Simulation summary

Crystal; Space group; System; Functional; Remark; Result; experiment
ilmenite-type MnMgO3; -; -; HSE06, of the electrons alone, at long wavelengths; -; "optical refractive index 2.208; linear birefringence 0.334"; -
PtCoTi(103) surface; #107; -; r2SCAN; -; specific surface energy 2.16 J/m^2; -
Sn3Te4; R-3m; -; r2SCAN+rVV10; -; volume per atom 31.9 Å³ per atom; -
TiAlN2(001) surface; #123; -; the study of adsorption in HSE06 (starting from r2SCAN's structures); on one of two sides that nearly tie; "hydrogen adsorption energy calculated with the HSE06 hybrid functional -0.68 eV; adsorption energy E_ads of OH calculated with the HSE06 hybrid functional -1.687 eV; HSE06-calculated ΔE_H* − ΔE_OH* 1.01 eV"; -
Cu7Ni4Li; #2; -; r2SCAN; -; "shear modulus G 66 GPa; elastic modulus 174 GPa"; -
post-perovskite IrNaO3; -; -; r2SCAN+rVV10; -; "calculated density 7.97 g/cc; energy above the convex hull of competing phases -11 meV/atom; cohesive energy (E_coh) 4.67 eV atom⁻¹; Fermi-level density of states 0.46 per eV per atom"; -
Sr12Si12CO36; P1; no spin; r2SCAN; -; enthalpy of formation -3.12 eV atom⁻¹; -
HfZr5C6; C2/m; -; r2SCAN; -; calculated energy band gap 0.00 eV; -
AgCuCdSnSe4; I-4; -; HSE06+D3; -; volume per atom 25.2 Å³ per atom; -
Hf3Se2; I4/mmm; -; r2SCAN; -; volume per atom 21.8 Å³ per atom; -
BiScCa; #139; -; revTPSS; the magnetic order is undecided; net spin moment 0.22 μ_B/atom; -
Mn5Ba6O16; #64; -; r2SCAN+rVV10; -; net spin moment 0.00 μ_B/atom; -
AlScMgO4; #11; -; HSE06; -; calculated smallest direct gap 6.10 eV; -
Ti6N; #162; -; r2SCAN; -; "calculated density 4.64 g/cc; energy above the convex hull of competing phases 21 meV/atom; cohesive energy (E_coh) 5.29 eV atom⁻¹; Fermi-level density of states 0.75 per eV per atom"; -
AlNi4; #87; -; r2SCAN+rVV10; -; enthalpy of formation -0.29 eV atom⁻¹; -
Sn2Ni2Ce(102) surface; #129; -; r2SCAN; -; workfunction 3.99 eV; -
Pt8Ti; #139; -; r2SCAN+rVV10; -; volume per atom 15.0 Å³ per atom; volume = 14.96 Å³/atom (diffraction)
HgTeSe2; #12; -; r2SCAN+rVV10; -; net spin moment 0.00 μ_B/atom; -
Ir3CrCs12F28; #71; -; r2SCAN; the magnetic order is undecided; net spin moment 0.02 μ_B/atom; -
RhSbSe(100) surface; #198; -; r2SCAN+rVV10; -; ionization potential (IP) 5.06 eV; -
NiLa4LiO8; #65; -; r2SCAN; -; "shear modulus G 82 GPa; elastic modulus 208 GPa"; -
Cu7Si; #187; -; r2SCAN+rVV10; -; bulk elastic modulus 174 GPa; -
MgCa5O6; #12; -; r2SCAN; -; enthalpy of formation -3.13 eV atom⁻¹; -
In7OsAs8S32; C2; -; r2SCAN; -; enthalpy of formation -0.26 eV atom⁻¹; -